Simulation summary

Task: estimate the transition-state theory on rev-vdW-DF2//r2SCAN+rVV10 result for the reaction CoCp(CO)2 → C7H4CoO2* + H* (by C-H scission; CoCp(CO)2 = dicarbonyl(cyclopentadienyl)cobalt) on pristine Ru(0001) (1.01 nm² cell, gas at 10 Pa) (remark: this method missed its lab check on sticking probabilities; a lower path may exist; with estimated vibrations).
Answer: log k (base 10, k in s⁻¹) for the surface reaction from the adsorbed state at 250 °C 8.0

Task: estimate the rev-vdW-DF2 result for zirconium disilicide (Cmcm).
Answer: mean atomic volume 16.7 Å³ per atom
As measured, it has a volume of 16.71 Å³/atom (diffraction).

Q: What does PBE0-D3(BJ) give for the gas-phase reaction HfCl3(NHiPr) → HfCl3(NH2) + propene (remark: not checked against measurements)?
A: The reaction enthalpy change, ΔH_rxn (298 K) is 85.8 kJ/mol and the ΔrS(298 K, 1 bar) is 194 J/(mol K).

Q: What does r2SCAN meta-GGA give for self-trapped holes (a peroxide at charge +2) in amorphous InGaZnO4 (on atoms within a few Å of an O site at the top of the valence band, originally bonded to Ga at 1.87 Å, Zn at 1.94 Å, Zn at 2.07 Å) (remark: a learned potential made the glass; not checked against measurements, and a related check on crystals missed; a single hole may be bound too weakly; one site in one model)?
A: The (2+/+) double donor level below the conduction band is 1.30 eV and the (2+/+) double donor level above the valence band is 0.06 eV.

Q: What does harmonic transition-state theory on optB88-vdW//rev-vdW-DF2 give for the reaction CHOH* → COH* + H* on Al/Ni-terminated NiAl(110) (remark: the same calculation in rev-vdW-DF2 missed its lab check on barriers)?
A: The log10 kf(200 °C) in s⁻¹ is 5.4, the log10 kf(300 °C) in s⁻¹ is 6.9, the log10 kf(400 °C) in s⁻¹ is 8.0 and the log10(k_rev/s⁻¹) at 300 °C, per site at unit coverages is 6.1.

Task: estimate the r2SCAN meta-GGA result for an O atom (neighbours Ga at 1.85 Å (which has 5 O), Ga at 1.95 Å (5 O), Ga at 2.02 Å (5 O); H at 2.28 Å; 2.28 Å from the defect) at interstitial H (charge 0; as unbonded H; nearest metals Ga at 2.4 Å, Ga at 2.4 Å, Ga at 2.5 Å, Ga at 2.7 Å and Ga at 3.0 Å) in Ga2O3 in the amorphous phase (remark: a learned potential made the glass; this form is never the stable one in HSE06).
Answer: integrated s spin density within the atom's PAW sphere 0.004 electrons and on-site p spin magnetisation within the PAW radius 0.066 electrons

Task: estimate the CCSD(T)//ωB97X-D3(BJ) result for the gas-phase electron-impact dissociative ionization ZrH2Cl + e⁻ → Cl⁺ + ZrH2 + 2e⁻ (remark: not checked against measurements; a structure keeps a stray imaginary mode).
Answer: 0 K thermochemical threshold energy 18.30 eV

Task: estimate the PBE0-D3(BJ) on r2SCAN+rVV10 geometries result for the reaction Si-O + H2 → Si-H + H-O of one molecule with one Si-O bond in organosilicate glass (SiCOH) with 25% of its bridges as Si-CH2-Si (Si32C16O48H32 model) (at one 1.63 Å bond picked for a low transition state, with the attacked Si bonded to 3 O and 1 C, and the leaving O to 2 Si at an angle of 138° to the bond) (remark: barely checked against measurements; the glass is a bond-switching model; probably about 0.2 eV too low, to judge by coupled cluster on molecules).
Answer: TS energy (relative to the isolated molecule and bare glass) 2.11 eV and activation energy relative to the molecule's lowest-energy state next to the bond 2.27 eV

Task: estimate the DD-PBE0 on HSE06 geometries result for C on O's site in wurtzite ZnO (P63mc) (charge 0, spin 1, about C1 symmetry, nucleus: O with 4 Zn at 1.97 to 2.00 Å, 3.18 Å from the atom with the most spin, mean of 2 alike) (remark: the sign means little, as η is near 1).
Answer: ¹⁷O CQ 0.41 MHz

Q: What does HISS give for missing O atom near the interface of amorphous Al2O3 with amorphous InGaZnO4 (2.4 Å into the amorphous InGaZnO4 from interface 1, total charge 0, reaction: the O vacancy + H2 → 2 H on its cations) (remark: one path at one site in one model; not checked against measurements)?
A: The apparent activation energy relative to the separated neutral site and gas-phase H2 is 1.12 eV and the final-state energy relative to the isolated neutral site and gas-phase H2 is -0.58 eV.

Task: estimate the r2SCAN+rVV10 result for antipolar orthorhombic (Pbca) ZrO2 with La on 3.12% of the cation sites, Gd on 3.12% of the cation sites and compensating vacancies on 1.56% of the O sites (stress-free, one quasi-random Zr30LaGdO63 cell).
Answer: La effective coordination number 6.3, average bond length lav of La 2.405 Å, Zr effective coordination number 6.7, average bond length lav of Zr 2.147 Å, Gd effective coordination number 6.8 and average bond length lav of Gd 2.298 Å

Task: estimate the RPA+rSE@PBEsol//r2SCAN+rVV10 result for MeOH adsorbed on hydroxylated monoclinic ZrO2(-111), with 4.5 bridging OH per nm² (coverage 0.75 per nm², intact) (remark: not checked against measurements; a bond of the surface opens).
Answer: adsorption energy (negative if bound) -1.20 eV

Task: estimate the RPBE result for the Σ = 33 (225)[1-10] symmetrical tilt GB in CsCl-type RuAl (remark: not checked against measurements; a lower structure may exist).
Answer: W_sep 3.74 J m⁻²

Q: What does TASK on r2SCAN geometries give for heavily B-doped 4H-SiC (P6_3mc) with 2.08% substitution on the C sublattice (1.0×10²¹ cm⁻³) (periodic array of neutral dopants, site beside 4 Si (quasi-cubic), at the undoped r2SCAN lattice, site symmetry 3m, no spin-orbit coupling) (remark: the same calculation in HSE06 missed its lab check; another form is close in energy, and other methods may prefer it)?
A: The calculated bandgap shift upon doping, measured between the host-like band edges is -0.152 eV.

Task: estimate the transition-state theory on r2SCAN+rVV10 result for the reaction Si-O + H2O → Si-OH + H-O of one molecule with one Si-O bond in La2Si2O7 glass (at one 1.62 Å bond picked for a low product, with the attacked Si bonded to 4 O, and the leaving O to 1 Si and 2 La at angles of 100° and 145° to the bond) (remark: not checked against measurements; a learned potential made the glass; other bonds change too; the search is unsure in glasses with a metal; includes the molecule's move from another atom, where it may react more easily; a higher saddle may lie on the way; no tunnelling or back reaction).
Answer: log10 of the reaction rate constant k in s⁻¹ at 400 °C, starting from the molecular precursor state beside the bond 3.7 and log10 of the reaction rate constant k in s⁻¹ at 900 °C, starting from the molecular precursor state beside the bond 7.5

Task: estimate the HSE06 (relaxed in HSE06) result for N2 as a molecular interstitial in an amorphous oxide with cation composition In:Ga = 1:1 (at a site beside a void where it rests at charge 0 as an N2 molecule, with N bonded to In at 2.60 Å, and N bonded to Ga at 2.28 Å, Fermi level at the conduction band minimum, against N2 gas) (remark: a learned potential made the glass; not checked against measurements; without dispersion; one site in one model).
Answer: defect formation energy, q = 0 0.85 eV